Computed values

compound	symmetry	theory	result	expt.
Pd5Bi4	Pmm2	r²SCAN	energy of formation -0.25 eV/atom	-
rock-salt InAs	Fm-3m	GGA-PBE	energy of formation -0.04 eV/atom	InAs (F-43m): formation enthalpy -58.6 kJ/mol (298 K)
double perovskite Cs2AgInBr6	Fm-3m	HSEsol	calculated band gap 1.25 eV	optical gap 2.36 eV (powder, diffuse reflectance)
intermetallic LuZnAl	Imma	GGA-PBE	energy of formation -0.40 eV/atom	-